Calculated properties

crystal & space group & case & method & remark & result & experimental value \\
\hline
ordered MoS$_{1.5}$Se$_{0.5}$ & P3m1 & under biaxial strain of +3% in the (0001) plane & PBEsol & doubtful: the gap is so narrow that the bands may be inverted & harmonic average of the effective mass of holes over crystal directions 0.647 m_0 & - \\
ordered ZnS$_{0.875}$Se$_{0.125}$ & P3m1 & 10 GPa & HSE06@PBE & - & calculated E$_{g}$^dir 3.215 eV & - \\
BiSbSe3 & Pnma & -3% uniaxial strain along [010], other dimensions held & HSE06@PBE & - & calculated band gap 1.1 eV & - \\
copper zirconium molybdenum oxide CuZrMoO$_{6}$ & P4$_{2}$nm & - & SevenNet-0+D3(BJ) (machine-learned potential) & - & lowest zone-center optical phonon frequency (negative if imaginary) -69.81 cm^-1 & - \\
LaTiO$_{2}$Te & P4/mmm & - & PBEsol & - & V/N 18 A^3/atom & - \\
Cd2ZnSe3 & I-4m2 & - & PBE+D3 & - & calculated band gap 0.6 eV & Cd2ZnSe3 (alloy, P63mc): band gap 1.99 eV (295 K, photoluminescence) \\
TaRuP2 & Pmm2 & - & PET-MAD-S 1.6 (machine-learned potential) & - & lowest zone-center optical phonon frequency (negative if imaginary) 106.2 cm^-1 & - \\
In$_{3}$P$_{2}$Sb & I-4m2 & - & WC & - & V/N 29 A^3/atom & - \\
ordered K$_{0.5}$Li$_{0.5}$NbS$_{3}$ & R32 & - & PBEsol & - & V/N 20 A^3/atom & - \\
K4PtPdF12 & R-3m & - & SCAN & doubtful: it includes the strain energy of another functional's geometry & enthalpy of formation -2.4 eV/atom & - \\
ZnGe2O3 & - & sheet & PBE & - & CBM effective mass 0.86 m_0 & - \\
zirconium tin selenide ZrSnSe$_{4}$ & - & sheet & PBEsol & - & a 3.712 Å; unit-cell parameter b 6.670 Å; mean nearest-neighbour distance 2.682 Å; z$_{max}$ − z$_{min}$ of the atomic positions 3.196 Å & - \\
rock-salt SnS & Fm-3m & - & r2SCAN & - & compression modulus 62 GPa & SnS (alpha): bulk modulus 36.6 GPa \\
Hf3Ni2Si3 & Cmcm & +0.5% biaxial strain in the (001) plane & LDA & - & calculated band gap 0.0 eV & - \\
α-quartz SiO2 & P3221 & -2.4% biaxial strain in the (0001) plane & PBEsol+D3(BJ) & - & calculated E$_{g}$^dir 6.167 eV & unstrained SiO2 (P42/mnm): optical gap 8.75 eV (single crystal, 290 K, optical absorption threshold) \\
fcc Ir & Fm-3m & - & revTPSS & - & V/N 14 A^3/atom & volume 14.15 Å³/atom (diffraction) \\
Mo3Se5S & - & sheet, +1.5% biaxial strain in its plane & GFN1-xTB (tight binding) & - & E$_{strained}$ − E$_{unstrained}$ 4.322 meV/atom; mean normal membrane stress (tension positive) 1.385 N/m & - \\
Ni$_{3}$Cu$_{3}$Sn$_{2}$ intermetallic & Pmm2 & [001] axis strained uniaxially by +1% & PBEsol & - & a 4.261 Å; unit-cell parameter b 5.318 Å; cell length c 4.614 Å; ρ 9.594 g/cm^3; mean nearest-neighbour distance 2.573 Å; minimum distance from Ni to its nearest neighbors 2.537 Å & - \\
tantalum niobium phosphide TaNb$_{2}$P$_{3}$ & P-6m2 & - & PBEsol & - & DOS near E$_{F}$ (about ±0.2 eV) 0.203 states/eV per atom & - \\
cobalt nickel silicide Co$_{2}$NiSi$_{6}$ & P-3m1 & - & PBE & - & V/N 13 A^3/atom & - \\
ordered Sn$_{0.2}$Si$_{0.8}$C & Cm & uniaxially strained by +1% along [010], zero transverse strain & PET-OMAD-S (machine-learned potential) & - & E$_{strained}$ − E$_{unstrained}$ 1.410 meV/atom; σ (uniaxial, tension positive) 3.972 GPa & - \\
copper aluminum titanium oxide CuAlTi$_{2}$O$_{6}$ & R3 & - & PBE & - & Voigt–Reuss–Hill shear modulus 74.82 GPa; VRH-averaged elastic modulus E 197.9 GPa; C11 326.1 GPa; C12 170.8 GPa; C13 105.2 GPa & - \\
In & Im-3m & - & PBEsol+SOC & - & DOS near E$_{F}$ (about ±0.2 eV) 0.466 states/eV per atom; mean magnitude of the group velocity on the Fermi surface 14.86 10⁵ m/s; C11 42.12 GPa; C12 44.71 GPa; C44 11.15 GPa & - \\
iron cobalt boride Fe$_{3}$CoB$_{4}$ & Imm2 & - & PBEsol & - & calculated band gap 0.0 eV & - \\
Heusler MnCo$_{2}$Sb & - & - & r2SCAN & - & total magnetic moment per atom 1.5 μB/atom & - \\
ordered W$_{0.5}$Mo$_{0.5}$SSe & P-6m2 & under biaxial strain of +1.5% in the (0001) plane & GFN1-xTB (tight binding) & doubtful: it relaxed to a cell whose proportions differ from the given one's by over 8% & V/N 19 A^3/atom & - \\
lanthanum silver oxide LaAgO$_{2}$ & P-6m2 & under biaxial strain of -4.5% in the (0001) plane & PBEsol & - & V/N 17 A^3/atom & - \\
ordered W$_{0.75}$Mo$_{0.25}$Ge$_{0.25}$Si$_{1.75}$ & Cm & under biaxial strain of +2.4% in the (001) plane & SevenNet-l3i5 (machine-learned potential) & - & E$_{strained}$ − E$_{unstrained}$ 17.13 meV/atom; average of the two in-plane principal stresses (tension taken as positive) 7.852 GPa & - \\
AgInBi intermetallic & Imm2 & [010] axis strained uniaxially by +1% & r2SCAN & - & V/N 25 A^3/atom & - \\
barium indium niobium oxide Ba$_{2}$InNbO$_{6}$ & P4/mmm & - & PET-OMat-S (machine-learned potential) & - & compression modulus 130 GPa & - \\
ordered Ge$_{0.8125}$Sn$_{0.1875}$ & Cm & - & PBE & - & V/N 26 A^3/atom & - \\
tungsten rhenium oxide WReO$_{6}$ & P4/mmm & under biaxial strain of -1.5% in the (110) plane & PBE & - & V/N 14 A^3/atom & - \\